Formula	Symmetry	Case	Theory	Result	expt.
wulfenite (lead molybdate)	-	(001) surface	r2SCAN	γ_surf 0.32 J/m2	-
MoO3	Ama2	-	r2SCAN+rVV10	volume 15.1 Å³ per atom	MoO3 (Pnma): volume = 12.69 Å³/atom (diffraction)
HgNb2O6	Pbcn	-	r2SCAN	formation enthalpy -2.34 eV per atom	-
monoclinic BaYAlTiO6	No. 8	-	DD-RSH-CAM with spin-orbit coupling	theoretical VBM–CBM gap 4.33 eV	-